Computed values

crystal; space group; case; method; volume [Å³ per atom]; lab value
cubic BaSrTi2O6; Fm-3m; at 7.5 GPa; PBEsol+U; 12.0; -
tetragonal NaPdPSe4; I4/mcm; -0.5% biaxial strain in the (100) plane; PET-OMAD-S (machine-learned potential); 25.6; -
orthorhombic ordered Ta0.5Nb0.5N; Pmm2; -; PET-OMat-S (machine-learned potential); 11.0; -
trigonal SrCd2Sb2; P-3m1; -; DFT (PBE); 31.4; volume = 30.04 Å³/atom (diffraction)
trigonal ordered Ga0.75Al0.25As; P3m1; -1.5% uniaxial strain along [0001]; MACE-MPA-0+D3(BJ) (machine-learned potential); 22.8; -
hexagonal TiC; P6_3/mmc; -; GFN1-xTB (tight binding); 11.6; TiC (Fm-3m): volume = 10.13 Å³/atom (diffraction)
cubic Ba2BiTaO6; Fm-3m; +2% uniaxial strain along [111]; PET-MAD-S 1.6 (machine-learned potential); 16.0; -
rhombohedral LuTlSeTe; R3m; -; DFT (PBE); 31.3; -
trigonal Y2GaBN4; P3m1; at 3 GPa; SevenNet-0 (machine-learned potential); 13.7; -
tetragonal SrTiO3; P4mm; -; PET-MAD-S 1.6 (machine-learned potential); 11.9; SrTiO3 (Pm-3m): volume = 11.85 Å³/atom (diffraction)
monoclinic HfPtS4; P2/m; -1.2% biaxial strain in the (100) plane; PBE+D3(BJ); 19.5; -
tetragonal Na4AsBr; I4/mmm; -1% biaxial strain in the (001) plane; PET-OMAD-S (machine-learned potential); 27.7; -